Computed values

At the HSE06 level, triclinic Y3Sc2AlPN5 (space group P1) (close pair) (remark: doubtful: it includes the strain energy of another functional's geometry) shows an E(pair) − E(isolated defects) of -0.645 eV.
At the PBEsol level, the (101) tetragonal Sc3RhCo2 surface (space group P4/mmm) (5.9 Å film) shows a calculated energy band gap of 0.00 eV.
According to PBEsol, the (11-20) trigonal TlCdAsBr6 surface (space group P312) (6.9 Å film) has a calculated energy band gap of 2.83 eV.
According to vdW-DF-C09, monoclinic ZrTiCu (space group Cm) has a N(E) within ~0.4 eV of EF of 0.807 states/eV per atom.
At the vdW-DF3-opt1 level, tetragonal Ti2TaBi (space group P4/mmm) shows a calculated energy band gap of 0.00 eV.
According to HSE06, v_Hf⁰ in tetragonal Hf2TaNbC4 (space group I4/mmm) (32-atom cell, from the pure elements) (remark: doubtful: it includes the strain energy of another functional's geometry) has a defect formation energy of 7.41 eV.
According to HSE06, Cl_F (site 1 of 3) in monoclinic ZnInF5 (space group C2/c) (1 in 20) has a cell parameter a of 8.851 Å, a cell length b of 6.501 Å, a lattice parameter c of 7.819 Å, a mean dopant–neighbour distance over the 3 closest atoms of 2.427 Å and a relative change in volume per atom of 5.535 %.
Experiment gives Ga2AlN3 (alloy, P63mc) a band gap of 4.09 eV (film, photoluminescence peak). At the LDA level, orthorhombic Ga2AlN3 (space group C222_1) shows a calculated max. energy gap near EF of 2.526 eV and a calculated energy gap between occupied and unoccupied states of 2.526 eV.
According to HSE06+D3, a freestanding sheet of monoclinic Mo2S3Te (space group C2/m) (3 layers) has a cleaving energy of 0.36 J/m2.
According to LDA, MnB2GeO6 (space group R-3) has a calculated max. energy gap near EF of 1.976 eV and a calculated energy gap between occupied and unoccupied states of 1.976 eV.
According to r²SCAN, tetragonal VMnGa (space group I4mm) has a N(E) within ~0.4 eV of EF of 0.768 states/eV per atom.
According to r²SCAN, a (100) film of Hf5C4N (about 11 Å thick ({310} on the underlying cubic axes)) has a workfunction of 3.41 eV.
According to r²SCAN, Ag2BiO3 (space group Pnn2) has an E_f of -0.64 eV/atom.
According to HSE12s, the (11-20) hexagonal CaYPd4Al2 surface (space group P-6m2) (6.5 Å film) (remark: doubtful: it includes the strain energy of another functional's geometry) has a surface energy of 1.22 J/m2.
According to HSE06, Sb substituting for Cr (14-fold site) in Cr (space group Pm-3n) (1 in 32) has a N(E) within ~0.4 eV of EF of 0.458 states/eV per atom.
At the PBEsol level, the (11-20) surface of LaCu2InO4 (space group P-3m1) (5.4 Å film) shows a calculated energy band gap of 0.46 eV.
According to HSE06, a film, in (100) orientation, of FeGe2 (about 9 Å thick, with Si for the outermost Ge) has a net magnetization of 0.70 μB/atom.
According to HISS, the (010) surface of MnFe2Ni3 (space group Amm2) (6.9 Å film) has a N(E) within ~0.2 eV of EF of 0.213 states/eV per atom, a spin polarization around the Fermi energy of 20.56 % and a maximum local spin moment of 4.253 μ_B.
According to r²SCAN, Cd_Cr in A15 Cr3Si (1 in 24) has a cell parameter a of 4.518 Å, a mean dopant–neighbour distance over the 14 closest atoms of 2.689 Å and a relative change in volume per atom of 2.604 %.
At the HSE06 level, H_i⁰ in rhombohedral Nb3C2 (space group R-3c) (40-atom cell, C-rich) (remark: doubtful: it includes the strain energy of another functional's geometry) shows a defect formation energy of -0.23 eV.
At the PET-OMAD-S (machine-learned potential) level, Sc5ZrRh6 (space group Cmmm) shows a Voigt–Reuss–Hill shear modulus of 42.84 GPa, a polycrystalline Young's modulus (Hill) of 117.0 GPa, a ν_VRH of 0.365, a longitudinal acoustic velocity (polycrystalline average) of 5.051 km/s, a polycrystalline transverse sound velocity of 2.329 km/s and a Debye temperature from elastic constants of 307.7 K.
According to PBEsol, monoclinic CdHgSeTe (space group Cm) has a calculated energy band gap of 0.00 eV.
According to AM05, a neutral vanadium-on-tellurium antisite in orthorhombic Cu3VS2Te2 (space group Cmm2) (32-atom cell) has a total spin magnetic moment of the cell of 5.001 μ_B and a maximum local spin moment of 2.933 μ_B.
According to r²SCAN, Si_As in monoclinic In7As2Sb5 (space group C2/m) (1 in 6) (remark: doubtful) has an energy of substitution of 1.31 eV.